Simulation summary

vacancy-ordered double perovskite Rb2SnCl6 was studied in GW (G₀W₀@PBE), where its calculated band-gap energy equals 5.03 eV. When it is measured, the optical gap is 4.42 eV (powder, diffuse reflectance).
Within DFT (PBE), Au9Ag2CuIn3 [P3m1] (at a pressure of 4 GPa) is found to have a mean density of states in a window of roughly ±0.4 eV centred on EF of 0.318 states/eV per atom.
TiVGa5 [Pmc21] was studied in PET-OMAD-S (machine-learned potential), where its bulk elastic modulus equals 104 GPa.
Within MACE-MPA-0 (machine-learned potential), ordered In1.5Al0.5O3 [Cm] is found to have a lowest zone-centre optic mode frequency (negative when imaginary) of -84.65 cm^-1.
Within DFT (PBEsol), MgCdCu2O4 [P4mm] is found to have an atomic volume of 13.4 A^3/atom.
Ca2In2O5 [Ima2] was studied in DFT (PBEsol), where its atomic volume equals 14.0 A^3/atom.
ZnGa2S4 [I-42m] was studied in rev-vdW-DF2, where its energy per atom referenced to the I-4 structure equals 6.27 meV/atom.
Within DFT (PBEsol), Pb2TiNbO6 [P4/mmm] (under uniaxial strain of -3% in the [110] direction) is found to have an average transverse strain of 1.080 %.